With MACE-MPA-0 (machine-learned potential), we obtain for VTiSi2 (P21/m) a bulk modulus of 149 GPa. With DFT-PBEsol, we obtain for trigonal SnGe₂Te₃ (P3m1) a bulk modulus of 42 GPa. With SevenNet-0 (machine-learned potential), we obtain for fcc cobalt metal a bulk modulus of 122 GPa. When Co (Fm-3m) is measured, the bulk modulus is 182 GPa (300 K). With MACE-MPA-0 (machine-learned potential), we obtain for IrNi3Si8 (P4/mmm) a bulk modulus of 169 GPa. With DFT-r2SCAN, we obtain for rock-salt AgBr (Fm-3m) a bulk modulus of 46 GPa. In experiments on it, the bulk modulus is 40.5 GPa (rock salt, single crystal, 300 K, adiabatic, from single-crystal elastic constants, ultrasonic pulse). With MACE-MPA-0 (machine-learned potential), we obtain for orthorhombic Ta₂VAl₉ (Fmmm) a bulk modulus of 151 GPa. With DFT-PBEsol, we obtain for rhombohedral CdGeO₃ (cadmium metagermanate) (R3̄c) a bulk modulus of 198 GPa. Calculations on tetragonal Ge₃C (P4̄m2) with GFN1-xTB (tight binding) yield a bulk modulus of 96 GPa. With DFT-PBE, we obtain for FeSe (Fm-3m) (remark: not the ground state) a bulk modulus of 65 GPa. Measurements on FeSe (tetragonal, P4/nmm) find a bulk modulus of 30 GPa (high-pressure X-ray diffraction). With PET-OMat-S (machine-learned potential), we obtain for cubic LuFe₄P₁₂ (Im3̄) a bulk modulus of 152 GPa. Calculations on Li2InBi (Fm-3m) (at 2 GPa) with PET-OMat-S (machine-learned potential) yield a bulk modulus of 43 GPa. With MACE-MPA-0 (machine-learned potential), we obtain for hexagonal Mo₃Co₃Ge₂Si (P6̄) a bulk modulus of 221 GPa.